With r2SCAN, we obtain for monoclinic Al₅Ni₂Ge in #11 a formation energy of -0.3 eV/atom.

Calculations on cubic Al₅Sc₃O₁₂ in #230 with r2SCAN yield a theoretical density of 3.86 g/cc, a decomposition energy ΔEd (compound minus competing phases) of 27 meV per atom and a cohesive energy per atom of 6.69 eV/atom.

Calculations on Li2Mg6NiCu6Sn7 in R3 with r2SCAN yield a theoretical density of 5.76 g/cc, a decomposition energy ΔEd (compound minus competing phases) of 7 meV per atom, a cohesive energy per atom of 3.13 eV/atom and a DOS at the Fermi level of 0.32 per eV per atom.

With HSE06, we obtain for Mg2Sn3Se8 in P4332 a calculated minimum direct band gap of 1.21 eV.

Calculations on the (201̄) face of monoclinic UB₄O₈ in #15 with r2SCAN yield a surface energy γ of 1.0 J/m2.

With r2SCAN+rVV10, we obtain for tetragonal In₂Sr₂Ba₂N in #141 an elongation of the equilibrium morphology of 1, a Wulff shape flatness of 1.02, an area fraction of the dominant facet family in the Wulff shape of 23 %, a weighted surface energy of the Wulff shape of 0.61 J/m2, an E_form (5 nm NP) of -0.472 eV/atom and a particle sphericity from the Wulff construction of 0.96.

With r2SCAN+D4, we obtain for hexagonal PtLi in #187 a mean atomic volume of 13 A^3/atom. In the lab, it shows a volume of 13.62 Å³/atom (diffraction).

With r2SCAN+rVV10, we obtain for Cd3Zn7Cl16 in P21/m a B0 of 20 GPa.

Calculations on tetragonal Zn₃Ca₂BaTe₂O₁₂ in #142 with HSE06 yield a calculated energy gap of 4.0 eV.

Calculations on hexagonal ordered MgTe₀.₀₆₂₅Se₀.₇₅S₀.₁₈₇₅ in #194 with r2SCAN yield a theoretical density of 3.97 g/cc, a decomposition energy ΔEd (compound minus competing phases) of 46 meV per atom and a cohesive energy per atom of 3.59 eV/atom.

Calculations on orthorhombic Fe₂O₃ in #36 with HSE06 yield a calculated minimum direct band gap of 4.29 eV, a theoretical density of 3.34 g/cc and a decomposition energy ΔEd (compound minus competing phases) of 66 meV per atom. In experiments on Fe2O3 (corundum, R-3c), the smallest direct gap is 2.58 eV (photoelectrochemical spectral response). In experiments on Fe2O3 (hexagonal, R-3c), the density is 5.24 g/cm³.

Calculations on the (111) surface of BeMo2O4 in Pnma with r2SCAN+U yield a surface energy γ of 1.8 J/m2.

Calculations on monoclinic CuAcTeS in #14 with HSE06 yield a calculated minimum direct band gap of 1.40 eV and a calculated band gap with SOC of 1.16 eV.

With the study of doping limits (r2SCAN, against HSE06's band edges), we obtain for monoclinic Cd₄O₉P₂ in #14 a p-type pinning energy relative to the VBM of 1.03 eV and an n-type doping limit (E_CBM − EF) of -0.20 eV.

Calculations on rhombohedral Cu₂Ni₃Hf in #160 with r2SCAN yield a transport spin polarisation Pt (negative for minority spin) of 0.00 %, a minimum plasma frequency over all directions of 3.08 eV, a plasma frequency maximized over polarization directions of 3.81 eV, a ρλ product of 16.2 10⁻¹⁶ Ω m², a ρλ along the best axis of 12.7 10⁻¹⁶ Ω m² and a resistivity–mean free path product along the least favorable axis of 18.7 10⁻¹⁶ Ω m².

Calculations on trigonal TaLu₂S₆ in #162 with r2SCAN+D4 yield a theoretical density of 5.85 g/cc, a decomposition energy ΔEd (compound minus competing phases) of 141 meV per atom and a DOS at the Fermi level of 0.47 per eV per atom.

Calculations on rhombohedral AlSbO₃ in #148 with rev-vdW-DF2 yield a magnetization M of 0.0 μ_B/atom.

Calculations on rhombohedral Bi₃K₄SbO₁₂ in #146 with the study of doping limits (r2SCAN, against HSE06's band edges) yield an n-type doping limit (E_CBM − EF) of -0.28 eV.

With r2SCAN+rVV10, we obtain for orthorhombic RhLaO₃ in #62 a calculated energy gap of 0.9 eV. Experimentally, RhLaO3 (Pnma) has a band gap of 1.35 eV.

Calculations on H at an interstitial site (Hᵢ) in orthorhombic Be₃W₂Si in #63 with r2SCAN yield a single-atom hydrogen binding energy in the host of -1.30 eV, an effective volume of one added hydrogen atom of 2.9 Å³ and a change in total magnetic moment of the cell on adding one H atom of 0.00 μ_B.

With r2SCAN+rVV10, we obtain for orthorhombic ordered Rb₀.₂₅K₀.₇₅Te in #25 a formation energy of -1.0 eV/atom.

With r2SCAN, we obtain for cubic Cu₃Pt in #214 a formation energy of -0.1 eV/atom. Measurements on Cu3Pt (Pm-3m) find a formation enthalpy of -43.2 kJ/mol.

With HSE06, we obtain for Al8OsW11O48 in P1 a calculated energy gap of 2.7 eV.

With r2SCAN+rVV10, we obtain for triclinic MoSi₇Se₈S₈ in #1 a formation energy of -0.6 eV/atom.

With r2SCAN, we obtain for cubic VAg₃S₄ in #215 (elements: metals) a lowest antisite pair formation energy of 1.91 eV.

With r2SCAN+rVV10, we obtain for monoclinic Ca₃Li₄Si₂N₆ in #15 a formation energy of -1.2 eV/atom.

Calculations on the (0001) face of rhombohedral Ag₅Cu₃Pt₈ in #166 with r2SCAN+rVV10 yield a surface energy γ of 1.6 J/m2.

Calculations on cubic AlPrO₃ with r2SCAN yield a weighted surface energy of the Wulff shape of 1.74 J/m2, a Wulff shape flatness of 1, an elongation of the equilibrium morphology of 1, a particle sphericity from the Wulff construction of 0.97 and an E_form (5 nm NP) of -3.401 eV/atom.

With r2SCAN, we obtain for tetragonal Pt₂Rh₃Ni in #123 a B0 of 263 GPa.

With r2SCAN, we obtain for orthorhombic CoB in #63 (remark: the magnetic order is undecided) a magnetization M of 0.0 μ_B/atom.

With GW (G0W0@r2SCAN), we obtain for antiperovskite Mg₃SbN (start: r²SCAN) a calculated energy gap of 1.8 eV. As measured, Mg3SbN (Pm-3m) has a smallest direct gap of 1.3 eV (film, 295 K, optical absorption onset).

Calculations on fluorite-type MgF₂ with HSE06 yield a calculated minimum direct band gap of 9.41 eV. In the lab, MgF2 (P42/mnm) shows a band gap of 12.0 eV.